GGA-PBE gives the (001) surface of CoPdAs in Pnma (10.4 Å film) a theoretical Eg of 0.00 eV.
In experiments on SiO2 (P42/mnm), the volume is 7.75 Å³/atom (diffraction). BKS (force field) gives stishovite (SiO₂) in No. 136 a V/N of 7.6 Å³ per atom.
PBE+D3(BJ) predicts that the Br_S defect in ZnS in No. 160 (under -1% of biaxial strain in the (111) plane, 1 in 16) (remark: doubtful: it includes the strain energy of another functional's geometry) has a substitution energy E_sub of 2.24 eV.
r²SCAN gives the Te_As defect in Ga₂AsBi in No. 160 (1 in 13) a mean density of states in a window of roughly ±0.4 eV centred on EF of 0.094 states/eV per atom.
PBE+U gives a sheet of CrI2 in Cmc21 (2 layers) a net magnetization of 1.33 Bohr magnetons per atom.
SevenNet-0 (machine-learned potential) predicts that a (0001)-oriented surface of ilmenite-type SnZnO₃ in No. 148 (14.3 Å film) has a surface formation energy of 0.32 J/m².
DFT-LDA predicts that a film, in (101̄0) orientation, of NbN (about 8 Å thick, with Zr for the outermost Nb) has a mean density of states in a window of roughly ±0.2 eV centred on EF of 0.429 states/eV per atom.
r²SCAN gives a (101̄0)-oriented surface of wurtzite CdTe (15.9 Å film) a surface formation energy of 0.24 J/m².
GGA-PBE predicts that Hg₄Cd₄TeS₃Se₄ in No. 160 has a V/N of 29.9 Å³ per atom.
rev-vdW-DF2 predicts that the (001) surface of rock-salt HfN in Fm-3m (9.1 Å film) has a mean density of states in a window of roughly ±0.2 eV centred on EF of 0.494 states/eV per atom.
GGA-PBE predicts that a (110)-oriented surface of zinc blende Sn₀.₅Ge₀.₅ (8.8 Å film, hydrogen-capped) has an ionization energy of 4.55 eV.
r²SCAN gives AlIn₅N₂Sb₄ in No. 6 a V/N of 26.3 Å³ per atom.
r²SCAN predicts that a (110)-oriented surface of Hf₃CN₂ in No. 139 (6.9 Å film) has a mean density of states in a window of roughly ±0.2 eV centred on EF of 0.215 states/eV per atom.
GGA-PBE predicts that a film, in (001) orientation, of Fe₂MoB₄ (about 12 Å thick) has a mean density of states in a window of roughly ±0.2 eV centred on EF of 0.486 states/eV per atom, a spin polarization P close to the Fermi level of -47.32 % and a largest atomic spin magnetic moment of 1.663 μB.
GGA-PBEsol gives a sheet of CrCl3 an EA of 4.70 eV.
HSE06@PBE predicts that Cd₂MgC₃N₆ in No. 12 has a theoretical direct gap Eg,dir of 3.764 eV.
DFT-LDA gives a (010)-oriented surface of AlTa in No. 65 (19.0 Å film) (remark: doubtful: it includes the strain energy of another functional's geometry) a surface formation energy of 2.32 J/m².
GGA-PBE predicts that a (001)-oriented surface of B1 TaC (8.9 Å film) has a mean density of states in a window of roughly ±0.2 eV centred on EF of 0.303 states/eV per atom.
r²SCAN predicts that a sheet of WMoO6 in Pmc21 (2 layers) (remark: doubtful) has an ionization energy of 9.13 eV.
GGA-PBEsol predicts that RhSb₂Se₈ in No. 2 (remark: doubtful: the cell and its end members may not have kept one structure) has a mixing energy relative to Rh₃Se₈ and Sb₃Se₈ in the R3̄ structure of 21.86 meV atom⁻¹.
In experiments on Fe3Sn (P63/mmc), the volume is 13.98 Å³/atom (diffraction). MACE-MPA-0 (machine-learned potential) gives Fe3Sn in P63/mmc a V/N of 14.2 Å³ per atom.
r²SCAN predicts that the neutral V_Al defect (site 3 of 3) in Al₃Ga₄ScN₈ in No. 6 (32-atom cell) has an average nearest-neighbor outward relaxation at the defect site of 0.261 Å and a max. displacement of host atoms of 0.302 Å.
r²SCAN+D3(BJ) predicts that an ultrathin sheet of Zn₂PBr in No. 156 (1 layer) (remark: doubtful) has an EA of 3.65 eV.
PET-MAD-S 1.6 (machine-learned potential) predicts that Zn₃Hg₃Te₄Se₂ in No. 8 has a polycrystalline shear modulus in the Voigt-Reuss-Hill approximation of 17.42 GPa, an E_VRH of 46.29 GPa, a highest phonon frequency at q = 0 for the cell used in the calculation of 197.7 cm⁻¹ and a mixing energy relative to HgZnSe₂ and HgZnTe₂ in the P3m1 structure of 6.191 meV atom⁻¹.